Hf1 O4 Te1 (#65) / GW (G0W0@PBE) / calculated Eg (direct) 2.506 eV
Cs1 F6 Ge1 Na1 (#216), keeping the NaTlGeF6 lattice / PET-MAD-S 1.6 (machine-learned potential) (remark: without LO-TO splitting) / highest-frequency Γ mode without LO–TO splitting 602 cm-1
ordered CsBaCl2.5Br0.5 (#65) / PBEsol / ρ_calc 3.088 g/cm^3 / average nearest-neighbour interatomic distance 3.093 Å / a 11.93 Å / b-axis lattice constant 12.35 Å / lattice constant c 5.822 Å / average distance from the Ba site to its 6 nearest neighbors 3.016 Å
Al2 Bi1 O6 Ti1 (#146) / HSE06 / maximum atom-resolved spin moment 0.710 Bohr magnetons
Ge2 Ni1 Zr1 (#26) / PET-OMat-S (machine-learned potential) / ΔEf -0.3 eV atom⁻¹
Cu3Co2Ni (P-3m1) / PET-OMat-S (machine-learned potential) / ΔEf 0.2 eV atom⁻¹
ordered WS1.25Se0.75 (#6), Pm ordering, 54% unlike pairs / r2SCAN0 (remark: doubtful: it includes the strain energy of another functional's geometry) / energy measured from that of the Pm ordering with an unlike-pair fraction of 25% -4.782 meV per atom
Mo3WTe8 (Imm2), +2% biaxial strain in the (010) plane, other dimensions held / r2SCAN+rVV10 / me* 0.71 mₑ
Fe2 Ni1 (#164) / r²SCAN / ΔEf 0.0 eV atom⁻¹
B2 TiAu (#221) / r²SCAN / magnetization M 0.6 Bohr magnetons per atom
ordered Sn0.75Ge0.25Se2 (#10) / PET-MAD-S 1.6+D3(BJ) (machine-learned potential) / volume per atom 25 Å³ per atom
Ca8 Co3 Rh2 (#221) / PBE / ΔEf 0.2 eV atom⁻¹
ordered ZnS0.5Se0.25Te0.25 (#156), ε_[0001] = +1.5%, uniaxial / Stillinger-Weber (force field) / volume per atom 23 Å³ per atom
ordered In0.25Ga0.25Sc0.5N (#160), (0001)-plane biaxial strain: +3%, cell clamped out of plane / CHGNet 0.3.0 (machine-learned potential) / strain energy per atom 20.01 meV per atom / ⟨σ∥⟩ (tension positive) 6.955 GPa
L12 MnNi3 (Pm-3m) / MS2 / calculated energy band gap 0.0 eV; vs experiment: band gap 0 eV (ordered fcc, metallic, no gap)
Co3 Pd1 (#166), -2% (0001) biaxial strain / PBEsol / average DOS within approximately ±0.2 eV of the Fermi level 1.078 states/eV per atom / mean magnitude of the group velocity on the Fermi surface 3.145 10⁵ m/s / spin polarization around the Fermi energy -69.38 % / maximum atom-resolved spin moment 1.718 Bohr magnetons / strain energy per atom 14.98 meV per atom / ⟨σ∥⟩ (tension positive) -10.85 GPa
Ge2STe (Pm) / PBEsol / volume per atom 24 Å³ per atom
Pt1 Ru3 (#166), ε_[1-100] = -4.5%, uniaxial / rSCAN / average DOS within approximately ±0.2 eV of the Fermi level 1.003 states/eV per atom / mean magnitude of the group velocity on the Fermi surface 5.218 10⁵ m/s
Hg1 P4 Pd1 (#7) / HSEsol / calculated Eg (direct) 1.150 eV
ordered InAs0.5P0.5 (#115) / PBEsol / average DOS within approximately ±0.2 eV of the Fermi level 0.403 states/eV per atom / mean magnitude of the group velocity on the Fermi surface 9.502 10⁵ m/s
Fe1 S1 Te1 (#14), ε_[010] = +2%, uniaxial / PBE (remark: doubtful) / average DOS within approximately ±0.4 eV of the Fermi level 0.570 states/eV per atom
MoSe2, sheet, +1.2% uniaxial strain in its plane, at right angles to a shortest lattice vector / PBEsol / hole effective mass (harmonic mean over directions) 0.630 mₑ / strain energy per atom 1.494 meV per atom / uniaxial membrane stress (negative in compression) 1.313 N/m
As1 Ga1 / revTPSS / volume per atom 23 Å³ per atom; vs experiment: volume 22.59 Å³/atom (diffraction)
ordered Mg0.5Zn0.5Te (#156), (0001)-plane biaxial strain: +2.4%, cell clamped out of plane / GLLB-SC / hole effective mass (harmonic mean over directions) 0.376 mₑ
ScSi2NbO8 (I-4m2), -2.4% biaxial strain in the (110) plane / PBEsol / volume per atom 10 Å³ per atom
Ba1 O1 Se1 Zn1 (#6), +3% (001) biaxial strain / PET-MAD-S 1.6 (machine-learned potential) / volume per atom 23 Å³ per atom
ordered Cd0.6Hg0.4S0.6Se0.4 (#160), (0001)-plane biaxial strain: -1.5%, cell clamped out of plane / PBEsol+D3 (remark: doubtful: the gap is so narrow that the bands may be crossed or inverted) / calculated Eg (direct) 0.112 eV
ordered SrHf0.5Zr0.5O3 (#124) / MACE-MPA-0 (machine-learned potential) / highest Γ-point phonon frequency of the simulation cell 778.6 cm-1 / total energy with respect to the I4/m-ordered phase 0.417 meV per atom
In2 S2 Se1 (#164) / LDA / average DOS within approximately ±0.2 eV of the Fermi level 0.457 states/eV per atom
Co4 Fe2 Pb1 Si1 (#166), -0.5% (0001) biaxial strain / PBE / volume per atom 13 Å³ per atom
ordered LiTa0.5Nb0.5O3 (#148) / PBEsol / volume per atom 11 Å³ per atom
La1 Nb1 O6 Sr2 (#38) / PBE (remark: doubtful) / hole effective mass (harmonic mean over directions) 0.925 mₑ